Simulation summary

GGA-PBEsol gives triclinic HfTiMo$_{2}$O$_{10}$ in No. 2 a computed band gap of 2.17 eV. HSE06+D3 gives orthorhombic HOF in No. 19 a computed band gap of 6.44 eV. LDA gives cubic neon in No. 229 (+2% biaxial strain in the (001) plane) a computed band gap of 12.00 eV. As measured, unstrained Ne (solid, Fm-3m) has a band gap of 21.4 eV (between occupied and unoccupied single-particle bands). PBEsol+U+SOC predicts that PrAg2Ga2 in I4/mmm has a computed band gap of 0.00 eV. AM05 gives antiperovskite Sr3SnO in Pm-3m (-1% biaxial strain in the (001) plane) a computed band gap of 0.00 eV. MS-B86bl gives monoclinic BaIn$_{2}$O$_{4}$ in No. 11 (+0.8% biaxial strain in the (100) plane) a computed band gap of 2.53 eV. As measured, unstrained BaIn2O4 (monoclinic, P21/c) has a band gap of 2.8 eV (powder, diffuse reflectance). GGA-PBEsol predicts that orthorhombic Nb$_{5}$VRhNi in No. 25 has a computed band gap of 0.00 eV. r²SCAN predicts that Pb3Hg2S3Te2 in I-4m2 has a computed band gap of 1.04 eV. r²SCAN predicts that rhombohedral LuGaB$_{2}$O$_{6}$ in No. 148 has a computed band gap of 5.60 eV. HSE06 predicts that rhombohedral LaCoH$_{6}$ in No. 166 has a computed band gap of 3.11 eV. vdW-DF-cx gives tetragonal CuCa$_{2}$GaTe$_{4}$ in No. 121 a computed band gap of 0.74 eV. r²SCAN gives TaNbC2 in P-3m1 (at 8 GPa) a computed band gap of 0.00 eV. GW (G₀W₀@r2SCAN) predicts that monoclinic arsenic(V) chloride in No. 12 (at 0.5 GPa) has a computed band gap of 3.06 eV. HISS predicts that hexagonal YIrAl in No. 189 has a computed band gap of 0.00 eV. LDA predicts that orthorhombic C$_{4}$H$_{11}$NO$_{2}$Te in No. 31 (at 3 GPa) has a computed band gap of 2.33 eV. DD-r2SCANH gives orthorhombic Fr$_{3}$NaBrCl$_{3}$ in No. 38 a computed band gap of 6.76 eV. HSE06 gives monoclinic La$_{4}$FeAg$_{2}$ in No. 12 (at 6 GPa) (remark: doubtful: it relaxed to a cell whose proportions differ from the given one's by over 8%) a computed band gap of 0.00 eV. DSH gives PbGeIn2F10 in C2 a computed band gap of 6.50 eV. r²SCAN predicts that triclinic C$_{5}$H$_{8}$BrIN$_{2}$OSe in No. 2 has a computed band gap of 2.59 eV. AM05 gives tetragonal VNi in No. 129 a computed band gap of 0.00 eV. HSEsol gives SrCa6 in R-3 a computed band gap of 0.00 eV. BLYP gives trigonal Mo$_{2}$CrTaN$_{4}$ in No. 164 a computed band gap of 0.00 eV. B1WC gives triclinic C$_{9}$Fe$_{3}$O$_{9}$Te$_{2}$ in No. 2 a computed band gap of 2.70 eV. HSE06+D3 gives triclinic C$_{18}$H$_{10}$F$_{6}$ in No. 2 (at 2 GPa) a computed band gap of 1.92 eV. PBEsol+SOC predicts that cubic Ru$_{5}$Co$_{3}$ in No. 229 has a computed band gap of 0.00 eV. PBEsol+DMFT gives VW in Pm-3m a computed band gap of 0.00 eV. HSE06+D3 gives hexagonal In$_{2}$TeSe in No. 187 (P-6m2 order with 0% unlike pairs) a computed band gap of 0.85 eV. HISS+SOC gives La2Ni4P3 in I-4m2 a computed band gap of 0.00 eV. HSE06 predicts that orthorhombic dicalcium ruthenate in No. 64 (at 16 GPa) has a computed band gap of 0.00 eV. HSE06 predicts that monoclinic V$_{2}$Ti$_{2}$O$_{7}$ in No. 12 has a computed band gap of 2.67 eV. vdW-DF3-opt1 gives Pb3CdSe4 in Amm2 a computed band gap of 0.39 eV. HSE06 gives kesterite Cu$_{2}$ZnGeTe$_{4}$ a computed band gap of 0.56 eV.